## pyrochlore yttrium dititanate (space group Fd-3m, cubic)
RPBE results
volume: 12 Å³/atom
experimental value: volume 11.70 Å³/atom (293 K, diffraction)

## rubidium chlorate (RbClO3) (space group R3m, rhombohedral)
PBE0 results
volume: 19 Å³/atom
experimental value: volume 17.51 Å³/atom (diffraction)

## selenium dioxide (SeO2) (space group P42/mbc, tetragonal)
revPBE+D3 results
formation energy: -0.6 eV/atom
experimental value: formation enthalpy -230.1 kJ/mol (298 K)

## zinc-blende beryllium sulfide (space group F-43m, cubic)
BEEF-vdW results
formation energy: -1.1 eV/atom
experimental value: formation enthalpy -55.8 kcal/mol, or -1.21 eV/atom (298 K)

## CsCl-type TmCd (space group Pm-3m)
revPBE+D3 results
lattice constant a: 3.636 Å
experimental value: a = 3.663 Å (CsCl type, 298 K)

## Rb3Sb2Br9 (space group P-3m1, trigonal)
PBE results
volume: 39 Å³/atom
experimental value: volume 37.89 Å³/atom (diffraction)

## Li2PbGeS4 (space group I-42m, tetragonal)
r2SCAN+D3 results
formation energy: -1.0 eV/atom

## B20 iron monosilicide
vdW-DF3-opt2 results
bulk modulus: 222 GPa
experimental value: bulk modulus 168.9 GPa (ultrasonic interferometry with synchrotron X-rays)

## Zn2MoO4(TeO3) (space group P21)
revTPSS results
volume: 14 Å³/atom
experimental value: volume 14.14 Å³/atom (293 K, diffraction)

## spinel manganese ferrite (space group Fd-3m, cubic)
HSE06 results
electronic permittivity: 5.31

## Sr2SnSe5 (strontium tin selenide) (space group P21212, orthorhombic), lattice parameters and atomic positions from r2SCAN+rVV10
r2SCANh results
computed least direct gap: 1.88 eV

## LaCoGe3 (space group I4mm)
vdW-DF2 results
formation energy: -0.4 eV/atom

## cubic strontium fluoride
r2SCANh results
Debye temperature: 380 K
experimental value: Debye temperature 380 K

## orthorhombic silicon diselenide (space group Ibam, orthorhombic), lattice parameters and atomic positions from r2SCAN+rVV10
DD-RSH-CAM with spin-orbit coupling results
computed band gap: 3.3 eV
experimental value: SiSe2 (phase not stated): band gap 2.4 eV

## tetragonal Na3PS4 (space group P-421c)
PBE results
remark: the highest of several in any direction
LO phonon at Γ: 541 cm⁻¹

## zinc aluminate spinel (space group Fd-3m, cubic)
PET-OMAD, harmonic, on a structure that the potential relaxed and DFT didn't results
remark: without LO-TO splitting
highest zone-center phonon frequency: 746 cm-1
experimental value: highest zone-centre phonon 758 cm⁻¹ (single crystal, Raman)

## Ruddlesden-Popper strontium orthotitanate
PBEsol results
remark: without LO-TO splitting
highest zone-center phonon frequency: 558 cm-1
experimental value: highest zone-centre phonon 578 cm⁻¹ (powder, Raman)

## Cu3Mg(OH)6Cl2 (space group P-3m1, trigonal)
HSE06+D3 results
computed least direct gap: 4.03 eV

## magnetite (iron(II,III) oxide) (space group Fd-3m, cubic)
r2SCAN+D3 results
remark: D3 may have made this false
volume: 10 Å³/atom
experimental value: volume 10.56 Å³/atom (diffraction)

## A15 trivanadium silicide (space group Pm-3n, cubic)
r2SCAN0 results
net magnetic moment: 0.2 μB/atom

## bismuth zinc oxyborate (Bi2ZnB2O7) (space group Pba2, orthorhombic)
r2SCAN+D4 results
elastic constant C33: 184 GPa
elastic constant C44: 61.2 GPa
elastic constant C66: 49.1 GPa

## NH6AsO4 (space group I-42d)
revTPSS results
lattice constant a: 7.602 Å
lattice constant c: 8.233 Å
experimental value: a = 7.698, c = 7.719 Å

## orthorhombic zinc germanium nitride
r2SCANh results
computed band gap: 3.1 eV
experimental value: band gap 3.4 eV (vapor-liquid-solid grown, photoluminescence)

## molybdenum pentafluoride (MoF5) (space group C2/m, monoclinic)
SCAN results
formation energy: -2.7 eV/atom
experimental value: formation enthalpy -1387 kJ/mol (alkaline hydrolysis calorimetry)